First-principles data

Li2TiBr6 (P-31m)
functional: DFT-HSE06
calculated Eg (direct): 2.27 eV

Ca2ZnN2 (I4/mmm)
functional: DFT-HSE06
calculated Eg (direct): 1.97 eV
lab value: smallest direct gap = 1.9 eV (crystalline Ca2ZnN2, powder)

CsSbO2 (C2/c)
functional: DFT-HSE06
calculated Eg (direct): 3.40 eV
calculated E_gap with SO coupling: 3.35 eV
ρ: 4.81 g/cm3
formation energy ΔEcp relative to the most competing phases: -37 meV per atom

Ba3Ta2S8 (P2/m)
functional: DFT-HSE06
calculated Eg (direct): 1.56 eV

Ag2Se (Cmcm)
functional: DFT-HSE06
calculated Eg (direct): 1.46 eV
ρ: 6.65 g/cm3
formation energy ΔEcp relative to the most competing phases: -50 meV per atom
lab value: Ag2Se (P212121): density = 8 g/cm³; Ag2Se (orthorhombic, P212121): band gap = 0.15 eV

Cs4Mo3Re2O18 (C2/c)
functional: DFT-r2SCAN
calculated Eg (direct): 3.91 eV

PbBrCl3 (P21/m)
functional: DFT-HSE06
calculated Eg (direct): 2.98 eV

RuAsTe (P21/c)
functional: DFT-HSE06
calculated Eg (direct): 1.14 eV

BaSnP2S6 (P21)
functional: r2SCAN+rVV10
calculated Eg (direct): 2.86 eV

ErNbO4 (I41/amd)
functional: DFT-HSE06
remark: 4f levels left out
calculated Eg (direct): 5.75 eV

PbSn2Br6 (C2/m)
functional: DFT-HSE06
calculated Eg (direct): 3.17 eV

Hg2SnCl6 (C2/m)
functional: DFT-r2SCAN
calculated Eg (direct): 3.18 eV